- Ti4IrAg in P4/mmm: MACE-MPA-0 (machine-learned potential) V/N 16.4 Å3/atom
- orthorhombic TiGeTe4 in Cmc21: SevenNet-0+D3(BJ) (machine-learned potential) V/N 26.5 Å3/atom
- rhombohedral NiAgK2Br6 in R-3: PBEsol V/N 26.7 Å3/atom
- cubic CrAsTe in P213: PBEsol V/N 20.6 Å3/atom
- tetragonal Nb4Si4Bi3Sb in I4mm: r2SCAN V/N 19.2 Å3/atom
- monoclinic Ni3CoFe in Cm: r2SCAN V/N 10.8 Å3/atom
- orthorhombic Ga2Ti5ZrC2 in Amm2: PBEsol V/N 14.3 Å3/atom
- PbTiO3 in P21/m: SCAN+rVV10 V/N 13.6 Å3/atom; vs measured: PbTiO3 (P4mm): volume 12.66 Å³/atom (90 K, diffraction)
- ZrSnPtSeS5 in Cm: rev-vdW-DF2 V/N 21.8 Å3/atom
- Ga6Te3SeS2 in Cm: PET-OMat-S+D3(BJ) (machine-learned potential) V/N 26.7 Å3/atom
- Rh4P4SeS3 in R3: BEEF-vdW V/N 15.9 Å3/atom
- η-Ti3N2: r2SCAN V/N 11.1 Å3/atom
- tetragonal NbTaHf in I4mm: PET-MAD-S 1.6 (machine-learned potential) V/N 19.5 Å3/atom
- tetragonal CuCo8 in I4/mmm: MEAM (force field) V/N 11.2 Å3/atom
- tetragonal BiZr2O2 in I4/mmm: r2SCAN V/N 16.3 Å3/atom
- monoclinic PtPd3La6Ge4 in C2: PBEsol V/N 24.5 Å3/atom
- tetragonal La4Ba in I4/mmm: PET-OMat-S (machine-learned potential) V/N 40.5 Å3/atom
- cubic Rh4Ti4AsP3 in P-43m: r2SCAN V/N 15.9 Å3/atom
- orthorhombic ZnCo2Sc2 in Immm: r2SCAN+rVV10 V/N 15.3 Å3/atom
- tetragonal GaIn2PtZr4 in I4/mmm: PBEsol V/N 19.6 Å3/atom
- tetragonal Cu2Ca3SrSb2 in P-4m2: SevenNet-l3i5+D3(BJ) (machine-learned potential) V/N 25.6 Å3/atom
- monoclinic IrCo3Ti4Ge4 in Pm: PET-OMat-S (machine-learned potential) V/N 14.3 Å3/atom
- MoAl4 in I4/m: PET-OMat-S (machine-learned potential) V/N 15.4 Å3/atom
- Heusler AlVMn2: r2SCAN (remark: doubtful) V/N 14.0 Å3/atom